Simulation summary

According to PBEsol, L12 ScIr3 in Pm-3m (remark: without LO-TO splitting) has a highest zone-center phonon frequency of 266 cm-1.
According to r2SCAN, Cu2ZnSiSSe3 in Cm (+1.6% biaxial strain in the (001) plane, other dimensions held) (remark: without LO-TO splitting) has a highest zone-center phonon frequency of 436 cm-1.
When unstrained HgS (P3121) is measured, the highest zone-centre phonon is 342 cm⁻¹ (Raman and infrared spectroscopy). According to PET-MAD-S 1.6+D3(BJ) (machine-learned potential), cinnabar (HgS) (+1.6% biaxial strain in the (11-20) plane) (remark: without LO-TO splitting) has a highest zone-center phonon frequency of 338 cm-1.
According to MACE-MPA-0 (machine-learned potential), CaZn5Te6 in P3m1 (remark: without LO-TO splitting) has a highest zone-center phonon frequency of 226 cm-1.
At the WC level, MgZrCu4 in F-43m (remark: without LO-TO splitting) shows a highest zone-center phonon frequency of 330 cm-1.
At the PBEsol level, ScGa2AlN4 in Amm2 (remark: without LO-TO splitting) shows a highest zone-center phonon frequency of 698 cm-1.
At the PBEsol level, ordered AlAs0.8Sb0.2 in I-4m2 (remark: without LO-TO splitting) shows a highest zone-center phonon frequency of 373 cm-1.
According to rVV10, BI3 in P6_3/m (at 2 GPa) (remark: without LO-TO splitting) has a highest zone-center phonon frequency of 662 cm-1.
According to r2SCAN, Y2CuO2 in I4/mmm (remark: without LO-TO splitting) has a highest zone-center phonon frequency of 539 cm-1.
At the PBEsol level, PtAl4 in R-3m (remark: without LO-TO splitting) shows a highest zone-center phonon frequency of 364 cm-1.
At the CHGNet 0.3.0 (machine-learned potential) level, L12 Mn3Ge (remark: without LO-TO splitting) shows a highest zone-center phonon frequency of 166 cm-1.
According to r2SCAN, Cu2CdSiSe4 in Pmn21 (-1% uniaxial strain along [100]) (remark: without LO-TO splitting) has a highest zone-center phonon frequency of 414 cm-1.
At the r2SCAN level, HfPdCuIn in F-43m (remark: without LO-TO splitting) shows a highest zone-center phonon frequency of 160 cm-1.
At the PET-MAD-S 1.6 (machine-learned potential) level, Pt2Ge in I4/mmm (remark: without LO-TO splitting) shows a highest zone-center phonon frequency of 227 cm-1.
According to LDA, Ti2Sn in P6_3/mmc (remark: without LO-TO splitting) has a highest zone-center phonon frequency of 294 cm-1.
According to SevenNet-l3i5 (machine-learned potential), Ni3B in R-3c (on the lattice of Ni3C) (remark: without LO-TO splitting) has a highest zone-center phonon frequency of 727 cm-1.
At the r2SCAN level, RbTcF6 in Fm-3m (+1% biaxial strain in the (110) plane) (remark: without LO-TO splitting) shows a highest zone-center phonon frequency of 669 cm-1.
At the PET-OMat-S (machine-learned potential) level, Sc2InN3 in Immm (at 5 GPa) (remark: without LO-TO splitting) shows a highest zone-center phonon frequency of 552 cm-1.
At the r2SCAN level, Cd5S3Te2 in I-4m2 (-2.25% uniaxial strain along [001], other dimensions held) (remark: without LO-TO splitting) shows a highest zone-center phonon frequency of 278 cm-1.
According to HSE06, MnZn2CoSe4 in P-42m (remark: without LO-TO splitting) has a highest zone-center phonon frequency of 260 cm-1.
According to HSE06, Pb2CdSnSe4 in R3m (remark: without LO-TO splitting) has a highest zone-center phonon frequency of 161 cm-1.
At the GFN1-xTB (tight binding) level, anti-CdI2-type Ti2O (+1.5% shear strain between [11-20] and [1-100]) (remark: without LO-TO splitting) shows a highest zone-center phonon frequency of 345 cm-1.
At the r2SCAN level, Rb2KTlCl4 in P2/m (remark: without LO-TO splitting) shows a highest zone-center phonon frequency of 153 cm-1.
According to PBEsol, Mo2RuIr5Al4 in I4/mmm (remark: without LO-TO splitting) has a highest zone-center phonon frequency of 383 cm-1.
According to PBEsol, CaGa3 in Pm-3m (remark: without LO-TO splitting) has a highest zone-center phonon frequency of 232 cm-1.
At the r2SCAN level, Fe2InB2 in Cmmm (on the lattice of Fe2AlB2) (remark: without LO-TO splitting) shows a highest zone-center phonon frequency of 1018 cm-1.
According to PET-OMAD-S (machine-learned potential), Ti2N2S in I4/mmm (on the lattice of Hf2N2S) (remark: without LO-TO splitting) has a highest zone-center phonon frequency of 491 cm-1.
In experiments on Ge (P63/mmc), the highest zone-centre phonon is 299 cm⁻¹ (4-layer polytype, powder, Raman). According to PET-OMAD-S (machine-learned potential), lonsdaleite Ge (remark: without LO-TO splitting) has a highest zone-center phonon frequency of 285 cm-1.
According to MACE-MPA-0 (machine-learned potential), SnPb2SiO8 in P2/m (remark: without LO-TO splitting) has a highest zone-center phonon frequency of 751 cm-1.
At the LDA level, MgTe in R-3m (+1% biaxial strain in the (0001) plane, other dimensions held) (remark: without LO-TO splitting) shows a highest zone-center phonon frequency of 260 cm-1.
At the PBEsol+D3(BJ) level, CsHI2 in I4/mcm (remark: without LO-TO splitting) shows a highest zone-center phonon frequency of 1071 cm-1.
At the rev-vdW-DF2 level, LiAg3 in Pm-3m (on the lattice of PtAg3) (remark: without LO-TO splitting) shows a highest zone-center phonon frequency of 295 cm-1.